Calculated properties

| formula | symmetry | case | experiment | method | remark | result |
|---|---|---|---|---|---|---|
| BiCaLi | F-43m, cubic | - | - | LDA | - | elastic stiffness coefficient c44 13.03 GPa; Hill-averaged Poisson ratio 0.303; polycrystalline longitudinal elastic wave velocity v_l 3.239 km/s; transverse wave speed c_T in a polycrystalline solid 1.722 km/s; θ_D from the mean sound velocity 185.9 K |
| CSi7 | P-4m2, tetragonal | - | - | SevenNet-0 (machine-learned potential) | - | elastic stiffness coefficient c44 56.07 GPa; Hill-averaged Poisson ratio 0.316; empirical-model Hv 6.269 GPa; polycrystalline longitudinal elastic wave velocity v_l 7.844 km/s; transverse wave speed c_T in a polycrystalline solid 4.065 km/s; θ_D from the mean sound velocity 524.5 K |
| Sn3Ge3Si2 | P3m1 | - | - | GFN1-xTB (tight binding) | - | elastic stiffness coefficient c44 20.16 GPa |
| hexagonal close-packed Pd | - | - | - | PET-MAD-S 1.6 (machine-learned potential) | - | elastic stiffness coefficient c44 34.93 GPa |
| Mn2HfSr3O9 | P4mm, tetragonal | - | - | PET-OMat-S (machine-learned potential) | - | elastic stiffness coefficient c44 85.17 GPa; Hill-averaged Poisson ratio 0.221; polycrystalline longitudinal elastic wave velocity v_l 6.508 km/s; transverse wave speed c_T in a polycrystalline solid 3.894 km/s; θ_D from the mean sound velocity 550.6 K |
| LaSe | Fm-3m, cubic | in the LaS lattice | - | PBE | - | elastic stiffness coefficient c44 12.82 GPa; Hill-averaged Poisson ratio 0.345 |
| TiTaRu2 | P4/mmm | - | - | PET-OMat-S (machine-learned potential) | - | elastic stiffness coefficient c44 82.16 GPa |
| Al2CuAg | R3m, rhombohedral | - | - | EAM (force field) | doubtful: it relaxed to a cell whose proportions differ from the given one's by over 8% | elastic stiffness coefficient c44 32.44 GPa; Hill-averaged Poisson ratio 0.355; polycrystalline longitudinal elastic wave velocity v_l 5.130 km/s; transverse wave speed c_T in a polycrystalline solid 2.433 km/s; θ_D from the mean sound velocity 325.8 K |
| HgCdSe2 | P-4m2, tetragonal | - | - | PBEsol | - | elastic stiffness coefficient c44 21.85 GPa; Hill-averaged Poisson ratio 0.371; polycrystalline longitudinal elastic wave velocity v_l 3.229 km/s; transverse wave speed c_T in a polycrystalline solid 1.462 km/s; θ_D from the mean sound velocity 160.6 K |
| ZrSi5N8 | I-4, tetragonal | - | - | GFN1-xTB (tight binding) | doubtful: the cell is unstable against strain in DFT | elastic stiffness coefficient c44 74.86 GPa; Hill-averaged Poisson ratio 0.361; polycrystalline longitudinal elastic wave velocity v_l 8.599 km/s; transverse wave speed c_T in a polycrystalline solid 4.007 km/s; θ_D from the mean sound velocity 603.5 K |
| NbN | Fm-3m | on the lattice of ZrN | unstrained NbN (Fm-3m): C44 117 GPa (295 K, neutron scattering), Poisson's ratio 0.26 (sound velocity), Debye temperature 363 K (calorimetric, heat capacity); unstrained NbN (hexagonal epsilon-NbN, P63/mmc): longitudinal speed of sound 8.77 km/s (ceramic, 300 K, ultrasonic interferometry), transverse speed of sound 4.91 km/s (ceramic, 300 K, ultrasonic interferometry) | PBE | - | elastic stiffness coefficient c44 64.89 GPa; Hill-averaged Poisson ratio 0.292; polycrystalline longitudinal elastic wave velocity v_l 6.297 km/s; transverse wave speed c_T in a polycrystalline solid 3.412 km/s; θ_D from the mean sound velocity 491.6 K |
| AlInTi4N2 | P-6m2, hexagonal | - | - | PET-OMAD-S (machine-learned potential) | - | elastic stiffness coefficient c44 97.78 GPa |
| PbNiCu2S4 | I-4, tetragonal | - | - | SevenNet-0 (machine-learned potential) | - | elastic stiffness coefficient c44 13.33 GPa; Hill-averaged Poisson ratio 0.421; polycrystalline longitudinal elastic wave velocity v_l 3.737 km/s; transverse wave speed c_T in a polycrystalline solid 1.382 km/s; θ_D from the mean sound velocity 171.8 K |
| Mn5Zr5Si6 | P31m, trigonal | - | - | MACE-MPA-0 (machine-learned potential) | - | elastic stiffness coefficient c44 59.67 GPa |
| Ti2ZrPb3O9 | P4mm, tetragonal | - | - | MACE-MPA-0 (machine-learned potential) | - | elastic stiffness coefficient c44 8.66 GPa |
| AlInPSb | R3m, rhombohedral | in the InGaPSb lattice | - | PET-OMat-S (machine-learned potential) | - | elastic stiffness coefficient c44 25.20 GPa; Hill-averaged Poisson ratio 0.268; polycrystalline longitudinal elastic wave velocity v_l 4.607 km/s; transverse wave speed c_T in a polycrystalline solid 2.594 km/s; θ_D from the mean sound velocity 282.4 K |